Computed values

Compound  Space group  Case  Theory  Remark  Result  experiment
MgIn2Po4  I-4, No. 82  neutral In monovacancy (VIn) (site 2 of 2), supercell size: 35 atoms  WC  -  calculated maximum bandgap in the neighbourhood of the Fermi energy 0.529 eV; calculated energy separation between the highest filled and lowest empty states 0.000 eV  -
tavorite FeSO4F  C2/c, No. 15  Ti at the Fe position (TiFe), site fraction 1/4  DFT (PBEsol)  not the ground state  calculated maximum bandgap in the neighbourhood of the Fermi energy 0.773 eV; calculated energy separation between the highest filled and lowest empty states 0.000 eV  -
Rb3LaCl6  R-3, No. 148  -  HISS  -  calculated maximum bandgap in the neighbourhood of the Fermi energy 7.124 eV; calculated energy separation between the highest filled and lowest empty states 7.124 eV  -
SnZnSSe  -  Cd at the Zn position (CdZn) in a sheet, site fraction 1/9  HSE12s  -  calculated maximum bandgap in the neighbourhood of the Fermi energy 2.484 eV; calculated energy separation between the highest filled and lowest empty states 2.484 eV  -
kesterite Cu2ZnSnSe4  -  Zr at the Sn position (ZrSn), site fraction 1/5  HISS  -  calculated maximum bandgap in the neighbourhood of the Fermi energy 1.468 eV; calculated energy separation between the highest filled and lowest empty states 1.468 eV  undoped Cu2ZnSnSe4 (I-4): band gap 1.0 eV
Sr3GeO5  I4/mcm, No. 140  -  hybrid DFT (HSE06)  -  calculated maximum bandgap in the neighbourhood of the Fermi energy 4.402 eV; calculated energy separation between the highest filled and lowest empty states 4.402 eV  -
Ag2Cr3TaS8  R-3m, No. 166  -  HSEsol  -  calculated maximum bandgap in the neighbourhood of the Fermi energy 0.517 eV; calculated energy separation between the highest filled and lowest empty states 0.517 eV; maximum local spin moment 3.010 Bohr magnetons  -
InAl5P3Sb3  P3m1, No. 156  -  HISS  -  calculated maximum bandgap in the neighbourhood of the Fermi energy 0.590 eV; calculated energy separation between the highest filled and lowest empty states 0.590 eV  -
InTaO4  C2/m, No. 12  W at the Ta position (WTa), site fraction 1/6  RS-DDH  -  calculated maximum bandgap in the neighbourhood of the Fermi energy 3.073 eV; calculated energy separation between the highest filled and lowest empty states 2.723 eV; total spin magnetic moment of the cell 1 Bohr magnetons  -
CuF3  -  isolated sheet  hybrid DFT (HSE06)  -  calculated maximum bandgap in the neighbourhood of the Fermi energy 3.782 eV; maximum local spin moment 1.284 Bohr magnetons  -
Rb4K2Fe2O5  Cm, No. 8  neutral O monovacancy (VO) (site 3 of 3), supercell size: 26 atoms  r2SCANh  -  calculated maximum bandgap in the neighbourhood of the Fermi energy 1.194 eV; calculated energy separation between the highest filled and lowest empty states 0.572 eV; total spin magnetic moment of the cell 2 Bohr magnetons; maximum local spin moment 3.358 Bohr magnetons  -
Ag2SiS3  P2_1/c, No. 14  Pt at the Ag position (PtAg) (4-fold site), with 12.5% platinum  hybrid DFT (HSE06)  -  calculated maximum bandgap in the neighbourhood of the Fermi energy 1.282 eV; calculated energy separation between the highest filled and lowest empty states 1.282 eV; total spin magnetic moment of the cell 1 Bohr magnetons; maximum local spin moment 0.454 Bohr magnetons  -
Cs4RuO4  I4/m, No. 87  N at the O position (NO), site fraction 1/16  DFT (PBEsol)  not the ground state; doubtful  calculated maximum bandgap in the neighbourhood of the Fermi energy 0.452 eV  -
LaScO3  P2_1/m, No. 11  neutral La antisite on the Sc site (LaSc), supercell size: 30 atoms  HISS  -  calculated maximum bandgap in the neighbourhood of the Fermi energy 5.674 eV; calculated energy separation between the highest filled and lowest empty states 5.674 eV  undoped LaScO3 (Pnma): band gap 6.0 eV (onset of optical conductivity)
Mg25Sn2Te27  Imm2, No. 44  intermediate defect pair  PBEsol0  doubtful: the step to a band edge, which was taken from another method's bands, may not hold here  calculated maximum bandgap in the neighbourhood of the Fermi energy 2.375 eV; calculated energy separation between the highest filled and lowest empty states 2.375 eV  -
Mg2SeI2  -  isolated sheet  HISS  -  calculated maximum bandgap in the neighbourhood of the Fermi energy 3.990 eV; calculated energy separation between the highest filled and lowest empty states 3.990 eV  -
beta-BiTaO4  -  As at the Ta position (AsTa) (site 2 of 2), with 25% arsenic  HSE12s  -  calculated maximum bandgap in the neighbourhood of the Fermi energy 4.595 eV; calculated energy separation between the highest filled and lowest empty states 4.595 eV  undoped BiTaO4 (P-1): band gap 2.77 eV (powder, UV-visible diffuse reflectance)
MgSnPAs  I2_12_12_1, No. 24  Ge at the As position (GeAs), site fraction 1/8  HISS  doubtful  calculated maximum bandgap in the neighbourhood of the Fermi energy 0.854 eV  -
Ag2Cd4Tl2S7Cl  Cm  far pair  hybrid DFT (HSE06)  -  calculated maximum bandgap in the neighbourhood of the Fermi energy 0.694 eV; calculated energy separation between the highest filled and lowest empty states 0.603 eV  -
SnPt2O6  -  isolated sheet  hybrid DFT (HSE06)  -  calculated maximum bandgap in the neighbourhood of the Fermi energy 3.519 eV; calculated energy separation between the highest filled and lowest empty states 3.519 eV  -
LiCa3SbO6  R-3c  Sn substituting for Sb, 1 in 4  DD-RSH-CAM  -  calculated maximum bandgap in the neighbourhood of the Fermi energy 5.469 eV; calculated energy separation between the highest filled and lowest empty states 1.504 eV; total spin magnetic moment of the cell 1 Bohr magnetons; maximum local spin moment 0.184 Bohr magnetons  -
LiGaAs2O7  C2, No. 5  neutral O monovacancy (VO) (site 1 of 4), supercell size: 33 atoms  vdW-DF3-opt2  -  calculated maximum bandgap in the neighbourhood of the Fermi energy 2.256 eV; calculated energy separation between the highest filled and lowest empty states 2.256 eV  -
Cs2NaYCl6  Fm-3m  S substituting for Cl, 1 in 24  HISS  doubtful: the run may have ended in a false, metastable or unconverged electronic or spin state  calculated maximum bandgap in the neighbourhood of the Fermi energy 4.747 eV; calculated energy separation between the highest filled and lowest empty states 0.000 eV  -
MgCd4S3Se2  Cm, No. 8  Pb at the Cd position (PbCd) (site 4 of 4), site fraction 1/16  evGW@r2SCAN  -  calculated maximum bandgap in the neighbourhood of the Fermi energy 2.296 eV; calculated energy separation between the highest filled and lowest empty states 2.296 eV  -